DFT results

We ran HSE06 hybrid DFT on mercury selenide [Pmmn] and found that its calculated E_gap is 0.3 eV. When HgSe (F-43m) is measured, the band gap is 0.0 eV (zero-gap material).
When B_Al in 3R-silver aluminate (1 in 7) is calculated with DFT (PBEsol), the calculated widest DOS gap near the Fermi level EF is 1.244 eV and the calculated ε(lowest unoccupied) − ε(highest occupied) is 1.244 eV. Experiment gives undoped AgAlO2 (3-layer polytype, R-3m) a band gap of 3.2 eV (powder, diffuse reflectance).
When the (11-20) surface plane of Li3SmBi2 [P-3m1] (7.0 Å film) is calculated with SevenNet-0 (machine-learned potential), the E_surf is 0.6 J m-2.
When TiTa2AlC2 [P63/mmc] is calculated with DFT (PBEsol), the N(E) within ~0.4 eV of EF is 0.280 states/eV per atom.
We ran r2SCAN+rVV10 on Br_Cl (next to 1 Mn) in rubidium tetrachloromanganate(II) [I4/mmm] (1 in 16) (remark: doubtful: it includes the strain energy of another functional's geometry) and found that its substitution energy E_sub is 0.3 eV.
When CuGaSeTe [I212121] is calculated with GW (G₀W₀@r2SCAN), the calculated E_gap is 0.9 eV. Experiment gives CuGaSeTe (I-42d) a band gap of 1.4 eV (film, optical transmittance and reflectance).
We ran HSE06+D3(BJ) on an isolated sheet of WMo4S4Se6 [Cm] (1 layer) (remark: doubtful) and found that its ionization energy is 6.0 eV.
When an isolated sheet of WMoSSe3 is calculated with HSE06 hybrid DFT, the calculated widest DOS gap near the Fermi level EF is 2.084 eV and the calculated ε(lowest unoccupied) − ε(highest occupied) is 2.084 eV.
We ran r2SCAN meta-GGA on Ir substituting for W in WB [C2/c] (1 in 14) and found that its length of lattice vector a is 3.162 angstrom, its unit cell dimension b is 8.473 angstrom, its c is 3.090 angstrom, its average distance from the impurity site to the 7 nearest atoms is 2.349 angstrom and its volumetric strain based on volume per atom is 0.041 %.
We ran RPA@r2SCAN on SrCaAs2P4 [P1] and found that its E_f is -0.7 eV/atom.
We ran HSE06 hybrid DFT on Lu_Y (5-fold site) in Y5Ir3 [Cc] (1 in 20) and found that its substitution energy E_sub is -0.1 eV.
When Sc2In2Al3N7 [Cm] is calculated with PET-MAD-S 1.6+D3(BJ) (machine-learned potential), the frequency of the highest optical mode at Γ in the computed cell is 728.4 cm⁻¹.